Formula  Space group  Method  Result  experiment
KEu(CO3)2  C2/c  r2SCAN shifted to the HSE06 gap  refractive index at long wavelengths 1.73; electronic permittivity 2.98; refractive index at 589 nm 1.83; birefringence at long wavelengths 0.224; birefringence at 589 nm 0.347; onset of direct absorption at 1 per μm 2.73 eV  -
LiAc2NbO6 (lithium actinium niobium oxide)  P2_1/c, monoclinic  r2SCAN shifted to the HSE06 gap  refractive index at long wavelengths 2.09; electronic permittivity 4.36; refractive index at 589 nm 2.13; birefringence at long wavelengths 0.017; birefringence at 589 nm 0.018; Abbe number 35  -
Sc6C2O  Pnnm, orthorhombic  r2SCAN meta-GGA  field gradient Vzz (C) 0.20 ×10²¹ V/m²; field gradient's asymmetry (C) 0.10; field gradient Vzz (O) -0.89 ×10²¹ V/m²; field gradient's asymmetry (O) 0.08; quadrupole coupling size (O) 0.552 MHz; highest NQR line (O) 0.165 MHz  -
RbBe2(BO3)F2  R-3c  HSE06 hybrid DFT  calculated least direct gap 7.93 eV; calculated band gap with spin-orbit coupling 7.93 eV  RbBe2(BO3)F2 (R32): optical gap 7.75 eV (UV absorption edge), optical gap 8.18 eV (UV absorption edge)